cubic perovskite barium tin oxide was studied in DFT-PBEsol, where its calculated E$_g$ equals 0.85 eV. Experiment gives BaSnO3 (Pm-3m) a band gap of 2.99 eV (cubic perovskite, single crystal, 297 K, indirect, optical transmission).
trigonal MoHfP$_2$ (P$\bar{3}$m1) (under uniaxial strain of +3.6% in the [11$\bar{2}$0] direction) was studied in DFT-r2SCAN, where its calculated E$_g$ equals 0.00 eV.
Within WC, 4H-ZnS (P63mc) is found to have a calculated E$_g$ of 2.08 eV. In experiments on it, the band gap is 3.85 eV (4H).
Within DFT-r2SCAN, trigonal Tl$_2$TiF$_6$ (P$\bar{3}$m1) is found to have a calculated E$_g$ of 4.03 eV.
trigonal Ga$_2$AlN$_3$ (P3m1) ((0001)-plane biaxial strain: +1%) was studied in GW (G0W0 from LDA), where its calculated E$_g$ equals 3.58 eV. In experiments on Ga2AlN3 (alloy, P63mc), the band gap is 4.09 eV (film, photoluminescence peak).
Ta2NbVC3 (R3m) was studied in DFT-PBE, where its calculated E$_g$ equals 0.00 eV.
trigonal Zn$_3$S$_2$Se (P3m1) (P3m1 chemical order, 33% hetero-pairs) was studied in HSEsol, where its calculated E$_g$ equals 2.63 eV.
H2YGaO4 (Pm) was studied in HSEsol, where its calculated E$_g$ equals 4.74 eV.
monoclinic CoNi$_2$Cu$_3$Sn$_2$ (Pm) (+3% [100] uniaxial strain, lateral dimensions fixed) was studied in DFT (LDA), where its calculated E$_g$ equals 0.00 eV.
monoclinic stannic chloride (SnCl$_4$) (P2/c) was studied in PBE0@PBE, where its calculated E$_g$ equals 4.37 eV.
MoSSe (P-6m2) (+1.6% biaxial strain in the (0001) plane, other dimensions held) was studied in GW (G0W0 from LDA) (remark: doubtful), where its calculated E$_g$ equals 0.82 eV. Measurements on MoSSe (P3m1) find a band gap of 1.96 eV (film, 1 layer, 13 K, scanning tunnelling spectroscopy).
Al3P2As (P3m1) was studied in DFT-r2SCAN, where its calculated E$_g$ equals 1.71 eV.
hexagonal ordered W$_{0.5}$Mo$_{0.5}$SSe (P$\bar{6}$m2) (+2% [1$\bar{1}$00] uniaxial strain, lateral dimensions fixed) was studied in GW (G0W0 from PBE) (remark: doubtful), where its calculated E$_g$ equals 1.13 eV. In the lab, W0.5Mo0.5SSe (alloy, P63/mmc) shows an optical gap of 1.74 eV (nanostructure, UV-Vis absorbance).
hexagonal boron nitride (BN) (P6$_3$/mmc) (+1% (0001) biaxial strain, out-of-plane dimension fixed) was studied in GLLB-SC, where its calculated E$_g$ equals 6.38 eV. Experiment gives unstrained BN (hexagonal, P63/mmc) a band gap of 6.0 eV (direct).
Within GLLB-SC, cubic Li$_2$Zn$_3$Te$_4$ (P$\bar{4}$3m) is found to have a calculated E$_g$ of 2.29 eV.
Within GW (G0W0 from PBE), trigonal MgCd$_2$SeTe$_2$ (P3m1) is found to have a calculated E$_g$ of 1.63 eV.
cubic diamond (carbon) (-1.5% [110] uniaxial strain, lateral dimensions fixed) was studied in GFN1-xTB (tight binding), where its calculated E$_g$ equals 5.81 eV. In experiments on C (diamond, Fd-3m), the band gap is 5.45 eV (undoped).
A nanosheet of ordered InTe$_{0.5}$Se$_{0.5}$ was studied in DFT-PBE, where its calculated E$_g$ equals 1.22 eV.
Within DFT-PBEsol, hexagonal carbon dioxide (CO$_2$) (P6$_4$22) is found to have a calculated E$_g$ of 6.24 eV.
Within PBE0, Al3PSb2 (Imm2) (on the lattice of Ga3PSb2) is found to have a calculated E$_g$ of 2.20 eV.
HfTa2 (Fd-3m) was studied in AM05, where its calculated E$_g$ equals 0.00 eV.
Within optB86b-vdW, hexagonal Na$_5$LiSe$_6$ (P$\bar{6}$2m) (at 4.5 GPa) is found to have a calculated E$_g$ of 0.00 eV.
orthorhombic K$_2$Au$_3$ (Immm) ((001)-plane biaxial strain: +3.6%) was studied in DFT (LDA), where its calculated E$_g$ equals 0.00 eV.
Within DFT-HSE06, Sc2Ge2Te5 (P-3m1) is found to have a calculated E$_g$ of 1.02 eV.
rock-salt AlAs (Fm-3m) was studied in PBEsol+D3, where its calculated E$_g$ equals 0.00 eV. Measurements on AlAs (zinc blende, F-43m) find a band gap of 2.15 eV (300 K, indirect).
Within GFN1-xTB (tight binding), hexagonal ordered W$_{0.25}$Mo$_{0.75}$S$_2$ (P$\bar{6}$m2) (under uniaxial strain of -1.5% in the [11$\bar{2}$0] direction) is found to have a calculated E$_g$ of 1.11 eV.
Within DFT-HSE06, Ge9Si (I-4m2) (+2.4% shear strain between [001] and [100]) (remark: doubtful: the step to a band edge, which was taken from another method's bands, may not hold here) is found to have a calculated E$_g$ of 0.65 eV.
Within DFT-PBE, orthorhombic ordered Hf$_{0.25}$Zr$_{0.75}$O$_2$ (Pmm2) ((010)-plane biaxial strain: +1.5%) is found to have a calculated E$_g$ of 4.13 eV.
Within LDA (VWN), alpha-Ti$_3$C$_2$Al is found to have a calculated E$_g$ of 0.00 eV. When it is measured, the band gap is 0 eV (MAX phase, a metal, no gap).
trigonal ordered SnS$_{1.25}$Se$_{0.75}$ (P3m1) (+2.4% (0001) biaxial strain, out-of-plane dimension fixed) was studied in HSE06@PBE, where its calculated E$_g$ equals 1.36 eV. Experimentally, unstrained SnS1.25Se0.75 (alloy, P-3m1) has an optical gap of 1.71 eV (300 K, piezoreflectance).
Within DFT-PBE, orthorhombic In$_6$GaPAs$_6$ (Imm2) (+1.2% shear deformation between [010] and [001]) is found to have a calculated E$_g$ of 0.00 eV.
monoclinic GeBiSbS$_4$ (Cm) was studied in rev-vdW-DF2, where its calculated E$_g$ equals 0.24 eV.